First-principles data

Compound  Symmetry  System  Method  Remark  Cell volume per atom [A^3/atom]  measured
Nb2AgCl12  #2  -  rVV10  -  25.2  -
Sn4S2SeTe  P4mm  -  SevenNet-0 (machine-learned potential)  -  28.2  -
CdZn4SSe4  #160  -  GAM  -  25.3  -
Ga2InAsSb2  #44  +4.5% [001] uniaxial strain  GGA-PBEsol  -  28.9  -
Rb2CaThO4  #10  +1.2% (010) biaxial strain  r2SCAN+D4+SOC  -  18.6  -
Cs2MgH4  #139  -1.6% [100] uniaxial strain  SevenNet-l3i5+D3(BJ) (machine-learned potential)  -  18.9  unstrained Cs2MgH4 (Pnma): volume = 23.59 Å³/atom (diffraction)
Cs2Cu2Cl2IBr  #38  -  r²SCAN  -  32.0  -
Co2AlGe2  #164  +2% (0001) biaxial strain  GGA-PBEsol  -  13.6  -
YAgSSe  Cmm2  -  r2SCAN+SOC  -  23.2  -
CoMoF6  #148  -  HSE  not the ground state  14.7  -
Na2YSbO4  #10  -  SevenNet-l3i5 (machine-learned potential)  -  14.4  -
LaSc4  #139  +2.4% [001] uniaxial strain  SevenNet-l3i5 (machine-learned potential)  -  26.7  -
Cs2AuH  #166  -  MS1  -  42.2  -
MoCuAl4  P4/mmm  -  MACE-MPA-0 (machine-learned potential)  doubtful: it relaxed to a cell whose proportions differ from the given one's by over 8%  16.8  -
ZrTaW8  #2  -  r²SCAN  -  16.5  -
Ba4SiGeO8  Pmn21  at 4 GPa  HSE  -  15.7  -
Ga4SnSb2Te  #121  at 2 gigapascals  r²SCAN  -  28.3  -
LaBiAl2O6  #44  -1.5% [100] uniaxial strain  r²SCAN  -  10.9  -
ReRh2  #63  at 5 gigapascals  GGA-PBEsol  -  13.5  -
beta′-TiCu4  -  -  r²SCAN  -  12.3  -
Lu2BiAsO8  C2  -1.2% biaxial strain in the (001) plane  r2SCAN+rVV10  -  11.8  -
AlAsSiS  #156  -  PBEsol+D3(BJ)  -  21.1  -
SrP  #187  -  r²SCAN  -  28.9  SrP (P-62m): volume = 28.14 Å³/atom (diffraction)
NaLiCdO2  C2/m  +0.75% biaxial strain in the (001) plane  GGA-PBEsol  -  13.1  -